Calculated properties

1. sulfoapatite Ba₁₀(PO₄)₆S: r2SCAN G 30 GPa, Young's modulus (Y) 78 GPa
2. Ge₂SiS₆ (Ibam, no. 72): r2SCAN+rVV10 calculated band gap 2.4 eV
3. La₂RuN₃ (Immm, no. 71): r2SCAN maximum local magnetic moment 0.99 μB, μ_0M 0.00 T, magnitude of the spin polarization at the Fermi level 0.00 %, energy gain of the FM state over the most stable alternative spin configuration -85 meV per magnetic atom
4. ordered MnCd₀.₅Zn₀.₅ (Fm-3m, no. 225): r2SCAN maximum local magnetic moment 4.04 μB, μ_0M 0.00 T, magnitude of the spin polarization at the Fermi level 0.00 %, energy gain of the FM state over the most stable alternative spin configuration -8 meV per magnetic atom
5. Ba₄MgZnIr₂O₁₂ (P2₁/m, no. 11): r2SCAN spin-spiral energy gain over the lowest collinear state 1.7 meV per magnetic atom
6. Ga₂GeO₅ (Pmmn, no. 59): r2SCAN+U net spin moment 0.0 μB per atom
7. Sc2Ti3Be2B8N2 (P-3m1): PBEsol net spin moment 0.0 μB per atom
8. Li8MgRh2BeH8 (P4mm): a learned potential, on a structure that the potential relaxed and DFT didn't volume after relaxation with a machine-learning interatomic potential instead of DFT 9.06 A^3/atom, ΔE_f with both energy and relaxation from an ML potential instead of DFT -0.438 eV/atom, ML-potential decomposition energy (negative if stable, structure relaxed by the potential and not by DFT) 52 meV per atom
9. Y2TaPdS6 (P-1): r2SCAN+rVV10 volume 22 A^3/atom
10. CuO (cupric oxide) (P3₁21, no. 152): r2SCAN+U maximum local magnetic moment 0.64 μB, μ_0M 0.00 T, energy gain of the FM state over the most stable alternative spin configuration -46 meV per magnetic atom; vs experiment: CuO (phase not stated): ordered moment 0.68 μB (for Cu, very low temperature)
11. CaNiN (calcium nickel nitride) (P4₂/mmc, no. 131): PBEsol heat of formation -0.7 eV/atom
12. Sr₂La₂O₅ (P-3m1, no. 164): r2SCAN volume 17 A^3/atom
13. MgIrAs₂Se₆ (Pca2₁, no. 29): r2SCAN+rVV10 calculated band gap 0.4 eV
14. YCo₂Cu₃ (Cmmm, no. 65): r2SCAN heat of formation -0.1 eV/atom
15. CuMn₄GaSe₈ (F-43m, no. 216), (100) surface: r2SCAN surface energy 0.3 J m⁻²
16. La2Ge2VN5 (P212121): r2SCAN net spin moment 0.0 μB per atom
17. Ag₂RhHfO₅ (P1, no. 1): r2SCAN crystal density 8.25 g/cm³, E_compound − E_competing phases 72 meV per atom, atomisation energy per atom 5.09 eV/atom, density of states at the Fermi level 0.16 per eV per atom
18. In₂WO₆ (P4₂/mnm, no. 136): r2SCAN crystal density 7.62 g/cm³, atomisation energy per atom 5.35 eV/atom
19. FeV(BO₃)₂ (P2/c, no. 13): G₀W₀@HSE06 spin-conserving E_g^dir (G0W0/HSE06) 3.48 eV, CBM spin splitting ΔE_CBM (G₀W₀/HSE06) 0.00 eV, QP energy gap E_g from HSE06-based G0W0 3.30 eV, valence band edge spin splitting (HSE06+G0W0) 0.00 eV
20. FeNi2Ge3 (Pnma), (011) surface: r2SCAN work function φ 4.8 eV
21. manganese titanate-II: r2SCAN+U B_0 171 GPa; vs experiment: bulk modulus 179 GPa (powder, 300 K, X-ray diffraction in a diamond anvil cell)
22. Zr₂Co₂NiCuAl₂ (P-4m2, no. 115), treated as non-magnetic: r2SCAN heat of formation -0.4 eV/atom
23. LiCdBi (P6₃mc, no. 186): G₀W₀@HSE06 with spin-orbit coupling signed inversion gap at the G0W0 level (negative when bands are inverted) 0.16 eV, lasting inversion energy E_inv at the G_0W_0 level 0.16 eV
24. Zn₃Sc₂N₄ (P3m1, no. 156): r2SCAN crystal density 5.55 g/cm³, E_compound − E_competing phases 1 meV per atom, atomisation energy per atom 4.50 eV/atom